Simulation summary

γ-gallium(II) selenide in R3m, +0.8% uniaxial strain along [1-100] | DFT-LDA | volume 24.1 Å³ per atom [expt.: unstrained GaSe (P63/mmc): volume = 24.13 Å³/atom (diffraction)]
ScPb₂TaO₆ in P4/mcc | SevenNet-l3i5 (machine-learned potential) | volume 13.7 Å³ per atom
Fe10Si in C2/m, spins ferromagnetic | GGA-PBEsol | volume 10.8 Å³ per atom
anti-ThCr2Si2-type Gd₂BiO₂, -2% biaxial strain in the (001) plane | GGA-PBEsol | volume 19.7 Å³ per atom
Mn₂Pt₃Zn in P-3m1 | BEEF-vdW (remark: not the ground state) | volume 15.3 Å³ per atom
Pb₂Cd₂SnSe₅ in P-1 | r²SCAN | volume 26.4 Å³ per atom
BaSBr in Immm | GGA-PBEsol | volume 34.2 Å³ per atom
CsRhS2 in R3m | PET-OMAD-S (machine-learned potential) | volume 21.6 Å³ per atom
Ba5Hf4Se13 in I4/mmm | GGA-PBEsol | volume 28.3 Å³ per atom
KSnS₂ in R-3m | r²SCAN | volume 25.5 Å³ per atom [expt.: volume = 24.89 Å³/atom (diffraction)]
Ni₅Al in P4/mmm | PET-OMat-S (machine-learned potential) | volume 11.2 Å³ per atom
Sc2Cr2CSi2 in C2/m | r²SCAN | volume 14.2 Å³ per atom
LiIn3P2Te2 in P-4m2 | PET-MAD-S 1.6+D3(BJ) (machine-learned potential) | volume 28.4 Å³ per atom
Sc₅Ag₄In in P4/mmm, +2.25% biaxial strain in the (001) plane | vdW-DF3-opt1 | volume 20.1 Å³ per atom
ZnMoN₂ in P6₃mc | GGA-PBEsol | volume 10.4 Å³ per atom
Ag4CuAuBi2Te8 in I-4m2 | GGA-PBEsol | volume 27.1 Å³ per atom
RhAg3Cu4 in P2/m, +1.6% biaxial strain in the (001) plane | r²SCAN | volume 14.3 Å³ per atom
C₂H₆Cd in P2₁/c, at 2 GPa | r²SCAN+D3(BJ) | volume 8.8 Å³ per atom [expt.: C2H6Cd (P21/c) at ambient pressure: volume = 11.16 Å³/atom (150 K, diffraction)]
CuGaSi2O6 in R3, -1% biaxial strain in the (0001) plane | GGA-PBEsol | volume 8.8 Å³ per atom
AuCu3-type LaPd₃ | SCAN | volume 18.4 Å³ per atom [expt.: volume = 18.89 Å³/atom (diffraction)]
BaCaBi in P4/nmm | PET-MAD-S 1.6 (machine-learned potential) | volume 38.5 Å³ per atom
cubic Laves phase ScCo₂ | HISS (remark: doubtful) | volume 14.3 Å³ per atom [expt.: volume = 13.63 Å³/atom (diffraction)]
RhAsS in Pmn2₁ | PET-OMat-S (machine-learned potential) | volume 17.2 Å³ per atom
Fe2Cr3S8 in R3m | GGA-PBEsol (remark: doubtful) | volume 15.8 Å³ per atom
ScInGa₂O₆ in Imm2 | GGA-PBEsol | volume 11.3 Å³ per atom
TiIr in Pm-3m | r²SCAN | volume 15.0 Å³ per atom [expt.: TiIr (P4/mmm): volume = 15.21 Å³/atom (diffraction)]
V2Si in I4/mcm | GGA-PBEsol | volume 12.9 Å³ per atom
BaP₂O₄H₄ in Ccce, +0.5% uniaxial strain along [001] | MACE-MPA-0+D3(BJ) (machine-learned potential) | volume 13.7 Å³ per atom [expt.: unstrained BaP2O4H4 (Ccce): volume = 13.64 Å³/atom (296 K, diffraction)]
Sr5Cu in P4/mmm | r²SCAN | volume 45.0 Å³ per atom
LiTaSe₃ in R3c | MACE-MPA-0 (machine-learned potential) | volume 22.4 Å³ per atom
CoCuAl₂ in I4/mmm | r²SCAN | volume 12.0 Å³ per atom
YLuO₃ in Pnma, +1.5% biaxial strain in the (100) plane | MACE-MPA-0 (machine-learned potential) | volume 13.9 Å³ per atom